First-principles data

InPdAu [F4̄3m] by RPBE → formation energy from the elements -0.2 eV/atom
VMo₂WS₈ [Pmm2], -1.5% biaxial strain parallel to (100) by GFN1-xTB (tight binding) → average DOS within approximately ±0.4 eV of the Fermi level 0.434 states/eV per atom, strain-induced change in total energy 2.909 meV/atom, average in-plane stress (σxx + σyy)/2 (tensile > 0) -1.964 GPa
yttrium niobate [P4̄m2], at 15 GPa by r²SCAN → volume per atom 11 Å³/atom; vs experiment: YNbO4 (C2/c) at ambient pressure: volume 12.22 Å³/atom (diffraction)
Mn2FeTe3 [R-3c], at 8 GPa by CHGNet 0.3.0 (machine-learned potential) → volume per atom 17 Å³/atom
ordered W₀.₅Mo₀.₅Ru₃ [P6̄m2], +1% biaxial strain parallel to (0001) by PET-OMat-S (machine-learned potential) → volume per atom 14 Å³/atom
ZnNaCO₃F [P6̄m2], at 2 GPa by r²SCAN (remark: doubtful) → directional harmonic mean hole mass ⟨1/mh*⟩⁻¹ 2.484 m_e
Y2CoMnO6 [P-6m2] by GGA-PBE → ρ 5.163 g cm⁻³, mean nearest-neighbor separation 1.981 Å, a-axis length 3.552 Å, c lattice constant 11.41 Å, mean distance d_avg of the 5 nearest atoms from the Co site 1.975 Å
PbSi5C4Ge2 [P3m1] by GGA-PBEsol → ρ 4.988 g cm⁻³, mean nearest-neighbor separation 1.994 Å, a-axis length 3.253 Å, c lattice constant 19.64 Å, mean distance d_avg of the 3 nearest atoms from the Pb site 2.322 Å
ordered Cd₀.₄Mg₀.₆O [I4̄m2] by GGA-PBEsol → formation energy from the elements -2.0 eV/atom
ordered Sn₀.₁₂₅Si₀.₈₇₅ [P4̄3m], same cell size and shape as Si₇Ge by DFT-LDA (remark: doubtful: the gap is so narrow that the bands may be crossed or inverted) → calculated energy gap 0.1 eV
SnTiS₄ [Imma] by GGA-PBEsol → formation energy from the elements -1.0 eV/atom
Ge2SbGaTe5 [P3m1], +2.4% biaxial strain in the (0001) plane by rev-vdW-DF2 → volume per atom 29 Å³/atom